compound, symmetry, method, shear modulus [GPa], Young's modulus [GPa], expt.
MgZr₃CN₃, "Pm-3m, no. 221", DFT-r2SCAN, 179, 428, -
NaF, "P6₃/mmc, no. 194", r2SCAN+rVV10, 35, 87, "NaF (Fm-3m): shear modulus = 31.2 GPa (isotropic average of measured elastic constants), Young's modulus = 76 GPa"
CoCrO₃, "R3c, no. 161", DFT-r2SCAN, 136, 346, -
Li₁₁Ti₅O₁₆, "P-1, no. 2", DFT-r2SCAN, 77, 190, -